DFT results

crystal	symmetry	system	measured	method	volume [Å³/atom]
Hf2CAs	P6_3/mmc, no. 194	ε_biax = -2% in the (0001) plane	-	HISS	15.3
Fe4CoGa2	R-3m	-	-	MACE-MPA-0 (machine-learned potential)	12.2
scheelite-type barium molybdate	I4_1/a, no. 88	uniaxial [100] strain of -3%	unstrained BaMoO4 (I41/a): volume 16.67 Å³/atom (298 K, diffraction)	PBEsol	16.2
Rh7Al	Fm-3m, no. 225	ε_biax = -0.75% in the (001) plane	-	GFN1-xTB (tight binding)	13.4